Simulation summary

When Mo₂PrSi₂C (P4/mmm) (ε_biax = -2.25% in the (001) plane) is calculated with DFT (PBEsol), the cell volume per atom is 15.3 Å³ per atom. In the lab, unstrained Mo2PrSi2C (P4/mmm) shows a volume of 16.01 Å³/atom (295 K, diffraction). When AlFe₄U (F-43m) is calculated with DFT (r2SCAN) (remark: doubtful), the cell volume per atom is 14.6 Å³ per atom. We ran N12 on epsilon-iron monosilicide (P2₁3) (ε_biax = -4.5% in the (110) plane) and found that its cell volume per atom is 10.3 Å³ per atom. When 75R-SiC (R3m) is calculated with DFT (r2SCAN), the cell volume per atom is 10.3 Å³ per atom. In the lab, SiC (R3m) shows a volume of 10.34 Å³/atom (diffraction).